* AuAg2CsTe2 (No. 2): a Pourbaix diagram (r²SCAN+rVV10, with tabulated energies of ions and oxides) highest atomic fraction in aqueous or gaseous species (excluding O and H atoms) at pH 1 over the potential range −0.7 to 0.7 V 78 %, V(O-containing solid products)/V(parent) at maximum ΔG_pbx over −0.7 to 0.7 V, pH 1 0.0, max. ΔG_pbx (pH 1, −0.7 to 0.7 V) 0.64 eV per atom
* GaTlSe2 (No. 140): a Pourbaix diagram (r²SCAN, with tabulated energies of ions and oxides) highest atomic fraction in aqueous or gaseous species (excluding O and H atoms) at pH 1 over the potential range −0.7 to 0.7 V 100 %, V(O-containing solid products)/V(parent) at maximum ΔG_pbx over −0.7 to 0.7 V, pH 1 0.0, max. ΔG_pbx (pH 1, −0.7 to 0.7 V) 0.76 eV per atom
* Bi2O2Se (No. 139): a Pourbaix diagram (r²SCAN+rVV10, with tabulated energies of ions and oxides) highest atomic fraction in aqueous or gaseous species (excluding O and H atoms) at pH 1 over the potential range −0.7 to 0.7 V 100 %, V(O-containing solid products)/V(parent) at maximum ΔG_pbx over −0.7 to 0.7 V, pH 1 0.0, max. ΔG_pbx (pH 1, −0.7 to 0.7 V) 1.02 eV per atom
* AuBi2NdO4 (No. 123): a Pourbaix diagram (r²SCAN, with tabulated energies of ions and oxides) highest atomic fraction in aqueous or gaseous species (excluding O and H atoms) at pH 1 over the potential range −0.7 to 0.7 V 75 %, V(O-containing solid products)/V(parent) at maximum ΔG_pbx over −0.7 to 0.7 V, pH 1 0.0, max. ΔG_pbx (pH 1, −0.7 to 0.7 V) 0.93 eV per atom
* HgSiO2 (Fd-3m): a Pourbaix diagram (r²SCAN, with tabulated energies of ions and oxides) highest atomic fraction in aqueous or gaseous species (excluding O and H atoms) at pH 1 over the potential range −0.7 to 0.7 V 100 %, V(O-containing solid products)/V(parent) at maximum ΔG_pbx over −0.7 to 0.7 V, pH 1 0.0, max. ΔG_pbx (pH 1, −0.7 to 0.7 V) 0.50 eV per atom
* MoTl2Se4 (No. 62): a Pourbaix diagram (r²SCAN+rVV10, with tabulated energies of ions and oxides) highest atomic fraction in aqueous or gaseous species (excluding O and H atoms) at pH 1 over the potential range −0.7 to 0.7 V 100 %, V(O-containing solid products)/V(parent) at maximum ΔG_pbx over −0.7 to 0.7 V, pH 1 0.0, max. ΔG_pbx (pH 1, −0.7 to 0.7 V) 0.67 eV per atom
* I-WCu2Se4: a Pourbaix diagram (r²SCAN+rVV10, with tabulated energies of ions and oxides) highest atomic fraction in aqueous or gaseous species (excluding O and H atoms) at pH 1 over the potential range −0.7 to 0.7 V 86 %, V(O-containing solid products)/V(parent) at maximum ΔG_pbx over −0.7 to 0.7 V, pH 1 0.3, max. ΔG_pbx (pH 1, −0.7 to 0.7 V) 0.69 eV per atom
* TaSbO3 (C2/m): a Pourbaix diagram (r²SCAN+D4, with tabulated energies of ions and oxides) highest atomic fraction in aqueous or gaseous species (excluding O and H atoms) at pH 1 over the potential range −0.7 to 0.7 V 50 %, V(O-containing solid products)/V(parent) at maximum ΔG_pbx over −0.7 to 0.7 V, pH 1 0.0, max. ΔG_pbx (pH 1, −0.7 to 0.7 V) 0.56 eV per atom